Computed values

According to DFT (LDA), monoclinic Se (selenium) (C2/m, monoclinic) (at 4.5 GPa) (remark: doubtful) has a N(E) within ~0.2 eV of E_F of 0.226 states/eV per atom.

At the DFT-PBE level, NaLiSbNbS6 (R3) (+4.5% uniaxial strain along [0001]) shows a mean lateral strain ε_lat of -0.209 %.

At the DFT (LDA) level, GeSSe (P3m1) (-1% uniaxial strain along [11-20]) shows a cell volume per atom of 19.9 Å^3/atom.

According to DFT-PBE, cubic iron gallium carbide Fe3GaC (Pm-3m, cubic) (no spin) has an a-axis lattice constant of 3.736 angstrom, a mass per unit volume of 7.935 g/cm3 and an average nearest-neighbor distance of 2.023 angstrom.

According to PBE+D3(BJ), TaMo3S5Te3 (Pm) (-3.6% biaxial strain in the (001) plane) has a longest center-to-vertex distance in the Ta coordination polyhedron of 2.385 angstrom and a strain along the (001) plane normal of 1.633 %.

According to DFT-PBE, GdInN2 (R-3m) has a cell volume per atom of 14.2 Å^3/atom.

According to GFN1-xTB (tight binding), rock-salt InN (Fm-3m) (at 3 GPa) (remark: without LO-TO splitting) has a maximum zone-center phonon frequency (no LO-TO splitting) of 269 1/cm. In the lab, InN (F-43m) shows a highest zone-centre phonon of 457 cm⁻¹ (film, Raman scattering).

According to PBE+rVV10L, cubic Cd4TeO7 (F-43m, cubic) has a calculated E_g of 0.00 eV.

At the DFT-PBE level, orthorhombic CaCuOSe (Pmmm, orthorhombic) (remark: doubtful) shows a N(E) within ~0.2 eV of E_F of 0.318 states/eV per atom.

According to SevenNet-0 (machine-learned potential), trigonal Al4N3Sb (P3m1, trigonal) (at 2 GPa) has a cell volume per atom of 14.0 Å^3/atom.

At the DFT-PBE level, a sheet of V2O5 (vanadium(V) oxide) (+1.5% biaxial strain in its plane) shows an energy difference ΔE with respect to the unstrained lattice of 3.040 meV per atom and an avg. in-plane σ_2D (tension > 0) of 2.074 N/m.

At the HSE06@PBE level, orthorhombic gallium aluminum arsenide GaAl2As3 (Imm2, orthorhombic) shows a calculated minimum direct band gap of 2.150 eV.